Computed values

We ran HSE06@PBE on the neutral Cd vacancy in a sheet of HgCd$_{2}$Cl$_{6}$ (periodic cell with 27 atoms) and found that its calculated maximum gap around the Fermi energy is 3.343 eV, its calculated E$_{LUMO}$ − E$_{HOMO}$ is 0.860 eV, its net spin magnetic moment per cell is 1.998 μ_B and its highest spin magnetic moment among all atomic sites is 0.145 μ_B.
When a Br atom occupying a S lattice site (next to 3 Ti) in SnTiS$_{4}$ (P$\bar{3}$m1) ((0001)-oriented, in-plane biaxial strain of -1.2%, 1 of 16 sites doped) is calculated with DFT-LDA, the energy of substitution is -0.6 eV.
We ran PET-OMat-S (machine-learned potential) on a P atom occupying a Si lattice site (site 2 of 6) in ordered Sn$_{0.2}$Ge$_{0.2}$Si$_{0.6}$ (R3m) (1 in every 18 substituted) and found that its energy of substitution is 0.3 eV.
When a neutral As-on-In antisite in InGa2AsSb2 (P3m1) (24-atom cell, from the pure elements) is calculated with GGA-PBEsol, the defect formation enthalpy ΔH$_{f}$ is 1.0 eV.
We ran DFT-LDA on TlSe-type InTlTe$_{2}$ and found that its E$_{f}$ is -0.3 eV/atom.
We ran PET-OMat-S (machine-learned potential) on a neutral native Al interstitial in Al$_{3}$AsSb$_{2}$ (P3m1) (36-atom cell, chemical potentials of the pure elements) and found that its defect formation enthalpy ΔH$_{f}$ is 2.0 eV.
We ran LDA+U on Fe substituting for Ru in a sheet of RuOCl2 (under -1% of biaxial strain in its plane, 11.1% Fe) (remark: doubtful) and found that its density of states N(E) averaged over approximately E$_{F}$ ± 0.4 eV is 0.283 states/eV per atom and its spin polarization ratio near the Fermi energy is 4.84 %.
We ran DFT-LDA on a neutral native Zn interstitial in ordered Mg$_{0.75}$Zn$_{0.25}$O (P$\bar{6}$m2) (32-atom cell, chemical potentials of the pure elements) (remark: doubtful: it includes the strain energy of another functional's geometry) and found that its defect formation enthalpy ΔH$_{f}$ is 4.5 eV.
When ZrLi$_{2}$N$_{2}$ (P$\bar{3}$m1) is calculated with r²SCAN, the calculated direct gap E$_{g}$,dir is 2.806 eV.
When a thin (0001)-oriented layer of Ti (ca. 9 Å thick, outermost titanium exchanged for niobium) is calculated with r²SCAN, the vacuum work function is 4.8 eV.
We ran r²SCAN on a neutral interstitial F atom in ZrGeO$_{4}$ (P4/nbm) (periodic cell with 24 atoms) and found that its maximum host-atom displacement Δr$_{max}$ is 0.181 Å.
When the (001) surface of PtCu2Al2 (C2/m) (4.5 Å film) is calculated with r²SCAN, the vacuum work function is 4.1 eV.
We ran PET-OMat-S (machine-learned potential) on the (110) surface of WGeSi (I4mm) (4.6 Å film) and found that its specific surface energy is 1.7 J/m².
We ran GGA-PBE on the (10$\bar{1}$0) ordered CuIn$_{0.5}$Al$_{0.5}$O$_{2}$ surface (P$\bar{3}$m1) (slab thickness = 5.4 Å) and found that its CBM depth below vacuum is 4.4 eV.
When a Re atom occupying a Mo lattice site in MoTaS$_{4}$ (P$\bar{6}$m2) ((0001)-oriented, in-plane biaxial strain of -1.2%, 1 of 4 sites doped) is calculated with GGA-PBE (remark: doubtful: it includes the strain energy of another functional's geometry), the energy of substitution is 1.3 eV.
We ran PBE+D3(BJ) on Nb substituting for Ta in TaVS4 (P-6m2) (1 in 4) and found that its energy of substitution is 0.0 eV.
When PdPt3GeSi3 (Pm) is calculated with GGA-PBE, the E$_{f}$ is -0.6 eV/atom.
We ran GGA-PBEsol on the (10$\bar{1}$0) 1T-TiLiS$_{2}$ surface (P$\bar{3}$m1) (slab thickness = 5.9 Å) and found that its mean nearest-neighbour distance is 2.403 Å, its slab thickness d between the centres of the outermost atoms is 4.853 Å and its separation of the closest pair of atoms is 2.363 Å.
When a two-dimensional (2D) nanosheet of 2H-TaS$_{2}$ (3L) is calculated with r²SCAN, the vacuum work function is 6.1 eV. Measurements on TaS2 (P63/mmc) find a work function of 5.6 eV.
When the (100) ordered InP$_{0.6}$As$_{0.4}$ surface (I$\bar{4}$m2) (slab thickness = 4.3 Å) is calculated with GGA-PBE, the mean nearest-neighbour distance is 2.548 Å, the slab thickness d between the centres of the outermost atoms is 3.102 Å and the separation of the closest pair of atoms is 2.505 Å.
When the (010) ordered GeS$_{0.5}$Te$_{0.5}$ surface (Cm) (slab thickness = 10.0 Å) is calculated with HSE, the calculated direct gap E$_{g}$,dir is 0.998 eV.
When GaIn$_{2}$PAs$_{2}$ (P3m1) is calculated with GGA-PBE, the volume per atom is 27 Å³/atom.
When the (11$\bar{2}$0) ordered Cd$_{0.5}$Hg$_{0.5}$BeS$_{2}$ surface (P3m1) (slab thickness = 5.6 Å) is calculated with PBE0@PBE, the CBM depth below vacuum is 3.2 eV.
When a P atom occupying a S lattice site (site 3 of 4) in Mo$_{3}$NbS$_{8}$ (Pmm2) (x_P = 6.25%) is calculated with r²SCAN (remark: doubtful), the density of states N(E) averaged over approximately E$_{F}$ ± 0.4 eV is 0.323 states/eV per atom.
We ran GGA-PBE on Ga substituting for Si (site 1 of 3) in orthorhombic BaSi2 (Pnma) (1 in 16) and found that its lattice parameter a is 9.036 Å, its cell parameter along the b axis is 6.798 Å, its length of lattice vector c is 11.56 Å, its average of the 3 shortest interatomic distances from the doping site is 2.606 Å and its relative variation of the volume per atom is 0.136 %.
When Ga2NP (P3m1) is calculated with r²SCAN, the density of states N(E) averaged over approximately E$_{F}$ ± 0.2 eV is 0.060 states/eV per atom.
We ran PBE+D3(BJ) on a two-dimensional (2D) nanosheet of VHfS$_{4}$ (C2/m) (2L) and found that its mean nearest-neighbour distance is 2.406 Å, its separation of the outermost nuclei along the surface normal is 8.633 Å and its average spacing between adjacent layers is 5.632 Å.
When an Ag atom occupying a Si lattice site in ordered Ge$_{0.5}$Si$_{0.5}$O$_{2}$ (Cmmm) (1 in every 4 substituted) is calculated with B3LYP (remark: doubtful), the net spin magnetic moment per cell is 0.000 μ_B and the highest spin magnetic moment among all atomic sites is 0.000 μ_B.
When the (10$\bar{1}$0) wurtzite GaAs surface (P6$_{3}$mc) (slab thickness = 10.4 Å) is calculated with PBE0@PBE, the CBM depth below vacuum is 3.3 eV. In experiments on GaAs (F-43m), the electron affinity is 4.07 eV (p-type).
We ran GGA-PBEsol on the (001) Ta$_{2}$ZrC$_{3}$ surface (I4/mmm) (slab thickness = 6.8 Å) and found that its specific surface energy is 1.9 J/m².
When the (110) surface of InN (F-43m) (10.6 Å film) is calculated with PET-OMAD-S (machine-learned potential), the specific surface energy is 1.5 J/m².
When the (010) surface of TcO2 (P21/c) (4.8 Å film) is calculated with GGA-PBEsol, the vacuum work function is 5.3 eV.